PBE run on Cu3 Sn2 V3 [P-6m2] finished: formation energy from the elements = 0.07 eV per atom
PBE+D3(BJ) run on β-quartz silica finished: E − E(P3221) = 40.45 meV per atom
PBE run on monoclinic HfO2 [P21/c], +0.75% biaxial strain in the (001) plane finished: cell parameter a = 5.179 Å, b-axis lattice constant = 5.229 Å, unit-cell edge length c = 5.295 Å, ρ_calc = 9.901 g/cm³, avg. NN distance rNN = 2.091 Å, shortest center-to-vertex distance in the Hf coordination polyhedron = 2.058 Å; vs measured: HfO2 (P21/c): a = 5.116, b = 5.172, c = 5.295 Å (on the paper's own axes); unstrained HfO2 (monoclinic, P21/c): density 10.3 g/cm³ (powder)
HSE06@PBE run on Ge1 Si7 [P-43m] finished: calculated energy band gap = 0.95 eV
PBEsol run on fcc gold finished: bulk modulus K = 174 GPa; vs measured: bulk modulus 173.5 GPa (single crystal, from literature single-crystal elastic constants)
PBE run on Bi1 Fe6 Ga1 [P-6m2], FM finished: density of electronic states g(E) within roughly 0.2 eV on either side of the Fermi level = 0.652 states/eV per atom, DOS spin polarization near EF = -8.74 %, maximum local spin moment = 2.410 μ_B
PBEsol run on Cu1 Ni2 Zn3 [P4/mmm] finished: volume = 11.8 Å³/atom
PBEsol run on S2 Se2 Te1 Zn5 [I-4m2], under uniaxial strain of +3% in the [001] direction (remark: doubtful) finished: static dielectric constant κ = 10.6
GW (G₀W₀@PBE) run on AlN [F-43m] finished: calculated energy band gap = 4.61 eV; vs measured: band gap 5.34 eV (zincblende)
PBEsol run on C12 Cd1 Mg1 [P6/mmm] finished: formation energy from the elements = 0.16 eV per atom
PBE run on Ba3HfNb2O9 [P4/mmm] finished: density of electronic states g(E) within roughly 0.4 eV on either side of the Fermi level = 0.183 states/eV per atom
LDA run on hafnium monosilicide [P6_3/mmc], at 6 gigapascals finished: volume = 18.3 Å³/atom; vs measured: HfSi (Pnma) at ambient pressure: volume 16.97 Å³/atom (diffraction)
PBE+D3 run on Cd1 O4 Zn3 [Cm] (remark: doubtful: it includes the strain energy of another functional's geometry) finished: formation energy from the elements = -1.31 eV per atom
PET-MAD-S 1.6 (machine-learned potential) run on lanthanum aluminate [I4/mcm], uniaxial strain ∥ [001]: +2%, transverse dimensions constant finished: strain-induced change in total energy = 3.854 meV per atom, stress along the uniaxial loading direction (positive for tension) = 5.585 GPa
r2SCAN+rVV10 run on AlBN2 [Pmm2], at 6 GPa (remark: doubtful) finished: direction-averaged hole mass mh (harmonic mean) = 1.194 mₑ
r²SCAN run on C1 N1 Nb1 Ta1 [Cm], under uniaxial strain of +1.2% in the [100] direction finished: density of electronic states g(E) within roughly 0.2 eV on either side of the Fermi level = 0.520 states/eV per atom, average Fermi velocity = 3.410 10⁵ m/s
PBE run on In3Na5O4 [Pmm2], -0.5% uniaxial strain along [010] finished: volume = 18.7 Å³/atom
LDA run on ZrMoCl4 [P2/m], on the lattice of VMoCl4 finished: calculated energy band gap = 0.00 eV
PBEsol run on K4 P2 Pb1 [R-3m] finished: elastic stiffness constant C33 = 22.94 GPa, elastic stiffness constant C44 = 6.33 GPa, νH = 0.297, longitudinal wave velocity of the polycrystalline aggregate = 3.062 km s⁻¹, vt (polycrystal) = 1.644 km s⁻¹, Debye temperature from elastic constants = 164.1 K
LDA run on Bi1 Li2 Nb1 O6 [R3], under uniaxial strain of +1.5% in the [0001] direction (remark: doubtful) finished: direction-averaged hole mass mh (harmonic mean) = 2.212 mₑ
r²SCAN run on YGa2 [P6/mmm], +3% uniaxial strain along [0001] finished: density of electronic states g(E) within roughly 0.2 eV on either side of the Fermi level = 0.365 states/eV per atom, average Fermi velocity = 6.807 10⁵ m/s, strain-induced change in total energy = 7.165 meV per atom
PBEsol run on YInSe2Cl2, sheet (remark: doubtful) finished: E_vac − E_CBM = 4.17 eV
PBE run on Ag1 Al1 Li2 N2 [Pmn2_1], at 12 gigapascals finished: volume = 9.7 Å³/atom
PBE+D3(BJ) run on TiF4 [I4/mmm] (remark: doubtful) finished: unit-cell edge length c = 8.456 Å
PBEsol run on Ag11 Ni1 Sb1 Sn3 [Pm], under biaxial strain of -1% in the (100) plane finished: density of electronic states g(E) within roughly 0.4 eV on either side of the Fermi level = 0.311 states/eV per atom, strain-induced change in total energy = 1.109 meV per atom, average of the two in-plane principal stresses (tension taken as positive) = -1.052 GPa
optB88-vdW run on Sn3S5Se [P3m1] finished: direction-averaged hole mass mh (harmonic mean) = 0.561 mₑ
GLLB-SC run on Si3CO8 [C2] finished: effective mass of electrons = 0.56 mₑ
LDA run on Cd4 Hg1 Se5 [P3m1], P3m1 ordering, 20% unlike pairs finished: calculated energy band gap = 0.00 eV
PBEsol run on Al1 Ga3 P3 Sb1 [R3m] finished: formation energy from the elements = -0.31 eV per atom
r²SCAN run on BiNbTe4 [Imma] finished: formation energy from the elements = -0.29 eV per atom
PBE run on Bi2 Fe1 O6 Ru1 [R3], under biaxial strain of +2.4% in the (0001) plane (remark: not the ground state) finished: cell parameter a = 5.799 Å, unit-cell edge length c = 13.39 Å, ρ_calc = 8.574 g/cm³, avg. NN distance rNN = 2.102 Å, shortest center-to-vertex distance in the Fe coordination polyhedron = 2.000 Å, longest Fe bond length in the first coordination shell = 2.205 Å
PBE run on Bi1 Mn1 Pb1 [Fddd] finished: calculated band gap on the k-point mesh, which may exceed the true gap (0 if below 0.1 eV) = 0.00 eV